Q: What does DD-r2SCANH give for TiZr2S3H3Br3 (Cm)?
A: The computed smallest direct gap is 2.608 eV.

Task: estimate the r²SCAN result for Li2O (P4_2/mnm).
Answer: lowest optical phonon at the zone centre (negative if imaginary) 153.1 cm⁻¹, mean electronic relative permittivity 2.812, long-wavelength refractive index (mean over directions) 1.677 and birefringence (extraordinary less ordinary index) -0.126
In the lab, Li2O (Fm-3m) shows an electronic permittivity of 2.68 (infrared reflectivity) and a refractive index of 1.644 (at 589 nm, handbook value).

Q: What does r²SCAN give for thortveitite-type Sc2Ge2O7 (+3% equibiaxial strain in (100), other strain components zero)?
A: The energy relative to the unstrained cell is 22.37 meV/atom and the mean in-plane stress, positive in tension is 9.105 GPa.

Q: What does HSE give for ZnCd2S3 (P6_3mc)?
A: The computed smallest direct gap is 2.375 eV.

Q: What does GGA-PBEsol give for BaTiAs2 (P63/mmc) (+2.4% biaxial strain in the (0001) plane)?
A: The density of states within about 0.2 eV of the Fermi level is 0.312 states/eV per atom and the mean in-plane stress, positive in tension is 1.914 GPa.

Q: What does HSE06+D3(BJ) give for YLiTe2 (R3m)?
A: The computed smallest direct gap is 2.742 eV and the hole mass (harmonic mean over directions) is 0.907 m_e.

Task: estimate the HSE result for SnRb2F2Cl4 (C2/m).
Answer: volume 28.5 Å³ per atom

Task: estimate the r²SCAN result for Nb5Hf (C2/m).
Answer: computed band gap 0.00 eV

Task: estimate the r2SCAN+rVV10 result for CdMg2PbTeSSe2 (P1) (remark: doubtful: it includes the strain energy of another functional's geometry).
Answer: formation energy -0.94 eV per atom

Q: What does HSE give for GaPd2Mn (Fm-3m) (remark: without LO-TO splitting)?
A: The highest zone-center phonon frequency is 212 cm⁻¹.

Q: What does GGA-PBEsol give for calcite CaCO3 (+2.25% equibiaxial strain in (10-10), other strain components zero)?
A: The energy relative to the unstrained cell is 5.706 meV/atom and the mean in-plane stress, positive in tension is 3.630 GPa.

Q: What does GGA-PBEsol give for CuLaBaS2Se (Cmcm)?
A: The mean electron effective mass is 0.78 electron masses.

Task: estimate the PET-OMat-S (machine-learned potential) result for Ag3TaS2Te2 (C2).
Answer: volume 28.1 Å³ per atom

Task: estimate the r²SCAN result for CuFe2Ca3O6 (C2/m).
Answer: volume 12.0 Å³ per atom

Q: What does PET-OMat-S (machine-learned potential) give for In2S2Te (Immm) (remark: without LO-TO splitting)?
A: The highest zone-center phonon frequency is 267 cm⁻¹.

Q: What does MS-PBEl give for CuMg2Ba (R3m) (lattice parameters set to BaMg2Au values)?
A: The computed band gap is 0.00 eV.